First-principles data

rhombohedral Al$_{4}$C$_{3}$, -1% [1-100] uniaxial strain by HSE06 -> theoretical energy gap 2.06 eV; vs measured: unstrained Al4C3 (R-3m): band gap = 3.0 eV (approximate value)
CsPbCO3F (P-6m2), +1.5% biaxial strain in the (0001) plane, other dimensions held by PBEsol+SOC -> theoretical energy gap 2.80 eV; vs measured: unstrained CsPbCO3F (P-6m2): band gap = 4.1 eV (experimental value quoted from Tran et al. 2014)
ordered K$_{3}$AuSe$_{0.5}$S$_{1.5}$ (No. 146) by DSH -> theoretical energy gap 4.62 eV
Li$_{2}$Po (No. 225) by r2SCAN -> theoretical energy gap 2.56 eV
Ir$_{5}$PdMo$_{2}$ (No. 38) by PBEsol -> theoretical energy gap 0.00 eV
Sn$_{2}$Ni$_{3}$Cu$_{3}$ (No. 69), under biaxial strain of +3% in the (100) plane, other dimensions fixed by optB88-vdW -> theoretical energy gap 0.00 eV
BaZnLa2O5 (Immm) by HSE06 -> theoretical energy gap 3.55 eV; vs measured: BaZnLa2O5 (I4/mcm): optical gap = 4.7 eV (roughly, from a Tauc plot for an indirect gap, at an unstated temperature, by diffuse reflectance, on a powder)
Sn$_{3}$Al$_{2}$Ba (No. 191), fixed BaGa$_{2}$Sn$_{3}$ cell by HSE06 -> theoretical energy gap 0.00 eV
WS$_{2}$O (No. 191) by HSE12s+SOC -> theoretical energy gap 0.00 eV
FeTi$_{3}$Co$_{4}$ (No. 229), fixed Co$_{4}$Mn$_{3}$Fe cell by LDA -> theoretical energy gap 0.00 eV
Ga$_{4}$In$_{2}$PAs$_{5}$ (No. 25), -2.4% [001] uniaxial strain by r2SCAN -> theoretical energy gap 0.73 eV
CsIF$_{6}$ (No. 148), +2% isotropic strain within the (10-10) plane by HISS -> theoretical energy gap 5.79 eV
zinc-blende BeS (F-43m), -1.5% biaxial strain in the (111) plane by PBEsol -> theoretical energy gap 2.79 eV; vs measured: unstrained BeS (F-43m): band gap = 5.5 eV
ordered Ge$_{0.25}$Si$_{0.75}$ (No. 156) by r2SCAN+rVV10 -> theoretical energy gap 0.49 eV
Rb$_{4}$H$_{3}$Cl (No. 221) by MVS -> theoretical energy gap 3.76 eV
ordered Hg$_{0.5}$Zn$_{0.5}$S (No. 33), -1% isotropic strain within the (001) plane by optB88-vdW -> theoretical energy gap 0.67 eV
WTiSi$_{2}$C$_{4}$ (No. 156) by HISS -> theoretical energy gap 0.00 eV
CrCuO$_{2}$ (No. 63), -1.5% [100] uniaxial strain by PBEsol -> theoretical energy gap 1.04 eV; vs measured: unstrained CrCuO2 (R-3m): band gap = 3.2 eV
InPdTiMg (No. 216), fixed MgScPdIn cell by PBEsol -> theoretical energy gap 0.00 eV
InTlK$_{2}$O$_{4}$ (No. 10) by r2SCAN -> theoretical energy gap 1.72 eV
GaBAs$_{2}$ (No. 156), under biaxial strain of +2.4% in the (0001) plane, other dimensions fixed by HSE06 -> theoretical energy gap 0.67 eV
AlNiCoNb (No. 216), +2% [111] uniaxial strain by WC -> theoretical energy gap 0.00 eV
PdAgC2 (P63/mmc) by LDA -> theoretical energy gap 0.00 eV
ordered NaGa$_{0.5}$Al$_{0.5}$O$_{2}$ (No. 82) by TM -> theoretical energy gap 3.50 eV
Sb$_{2}$Se$_{2}$Te (No. 160), uniaxial [0001] strain of -3%, laterally clamped by LDA -> theoretical energy gap 0.00 eV
Zn$_{4}$SrS$_{5}$ (No. 12) by HSE12s -> theoretical energy gap 2.21 eV
Ag$_{2}$Ba$_{2}$S$_{2}$Se (No. 12), +3% isotropic strain within the (001) plane by HSE06 -> theoretical energy gap 1.97 eV
InSb$_{2}$S (No. 2), fixed InSb$_{2}$Se cell by MVS -> theoretical energy gap 1.10 eV
ordered Cs$_{0.75}$Rb$_{0.25}$Te (No. 6) by HSE06 -> theoretical energy gap 1.77 eV
GeSi$_{5}$C$_{6}$ (No. 21) by PBEsol -> theoretical energy gap 1.33 eV
Pd$_{5}$ScP (No. 123) by mBEEF -> theoretical energy gap 0.00 eV
PdRuTi$_{4}$ (No. 123), -1% isotropic strain within the (001) plane by HISS -> theoretical energy gap 0.00 eV